Computed values

HSE06 gives Zn$_{7}$BeSe$_{7}$Te [P3m1] a calculated energy band gap of 1.45 eV.
PBEsol predicts that GaAl$_{2}$B$_{2}$Sb$_{5}$ [R3m] (10% unlike-species pairs, R3m ordering) has an E − E(R3m order, 20% unlike pairs) of 1.790 meV/atom.
r2SCAN predicts that Al$_{2}$Cu$_{3}$ [R-3m] has a cell volume per atom of 13.1 Å3/atom.
PBEsol gives BeZnSi$_{2}$P$_{4}$ [C2] a calculated energy band gap of 1.16 eV.
SevenNet-0 (machine-learned potential) predicts that Ba$_{2}$SrZr$_{2}$SnO$_{9}$ [P-3m1] has a stiffness matrix element C44 of 88.26 GPa, a Poisson's ratio (Hill) of 0.262, a longitudinal sound speed in the polycrystalline material of 6.598 km s⁻¹, an aggregate shear-wave velocity V$_{S}$ of 3.744 km s⁻¹ and a Debye temperature (elastic) of 503.4 K.
rVV10 gives CH$_{7}$N$_{3}$O$_{3}$ [P2$_{1}$/c] a formation energy of -0.32 eV per atom.
LDA predicts that Nb$_{4}$ZnC$_{2}$As [P-6m2] has a DOS near E$_{F}$ (about ±0.2 eV) of 0.355 states/eV per atom.
PBEsol predicts that MnFe6Co [P4/mmm] (+0.75% uniaxial strain along [001]) has an average lateral strain of -0.270 %.
PET-OMat-S (machine-learned potential) predicts that Cd$_{3}$Zn$_{8}$ [C2/m] has a bulk modulus K of 52 GPa.
In experiments on MgCuAs (P4/nmm), the volume is 16.31 Å³/atom (diffraction). PBEsol predicts that MgCuAs [I4$_{1}$md] has a cell volume per atom of 17.6 Å3/atom.
PBEsol predicts that Ga$_{2}$AlB$_{2}$As$_{5}$ [P1] (remark: doubtful: the gap is so narrow that the bands may be inverted) has a hole effective mass m$_{h}$* harmonically averaged over directions of 0.339 m0.
r2SCAN gives Cu$_{5}$PO$_{4}$Te [P4/nmm] a calculated energy band gap of 1.15 eV.
HSEsol gives Ag$_{3}$CuSe$_{2}$ [R-3m] a calculated lowest direct bandgap of 2.197 eV.
GLLB-SC predicts that CS2 [Pbcn] (remark: doubtful) has an effective mass of electrons of 2.00 m0.
r2SCAN gives Ba$_{2}$LaTaO$_{6}$ [C2/m] (+1% uniaxial deformation along [100], cell otherwise fixed) an E$_{strained}$ − E$_{unstrained}$ of 0.876 meV/atom and a uniaxial stress (+ tensile, − compressive) of 2.097 GPa.
r2SCAN predicts that Rb2SrCdAs2 [P-4m2] has an effective mass of electrons of 0.14 m0.
When CoPd3 (phase not stated) is measured, the saturation moment per atom is 0.85 μB (extrapolated to 0 K and infinite field, magnetic induction). AM05 predicts that CoPd3 [Pmmn] (spins up-up-down-down) has a net magnetic moment μ of 0.00 μ_B/atom.
PET-OMat-S (machine-learned potential) predicts that Zr$_{3}$PdNi$_{3}$P$_{4}$ [Pm] has a cell volume per atom of 15.4 Å3/atom.
In the lab, MgS (Fm-3m) shows a highest zone-centre phonon of 240 cm⁻¹ (infrared spectroscopy). PBEsol gives MgS [P63mc] (remark: without LO-TO splitting) a highest phonon wavenumber at q = 0 (without LO–TO splitting) of 411 cm^-1.
HSE06 gives vacancy-ordered double perovskite Rb2PtCl6 [Fm-3m] an effective mass of electrons of 0.71 m0.
SevenNet-l3i5 (machine-learned potential) gives RhNi2Cu2Al5 [P4mm] (+1% biaxial strain in the (001) plane) a cell volume per atom of 12.9 Å3/atom.
r2SCAN gives Nb$_{2}$Co [P-3m1] (in the unit cell of Nb$_{2}$Ru) an average nearest-neighbor distance ⟨d$_{NN}$⟩ of 2.718 Å and an average distance from the Co site to its 8 nearest neighbors of 2.764 Å.
r2SCAN gives MgYCu$_{2}$ [P6$_{3}$/mmc] (at 10 GPa) a DOS near E$_{F}$ (about ±0.2 eV) of 0.675 states/eV per atom.
PBEsol gives Ni$_{3}$AlZn$_{2}$Ga [C2/m] (biaxial ε$_{∥}$ = -0.8%, (010) plane) a cell volume per atom of 12.8 Å3/atom.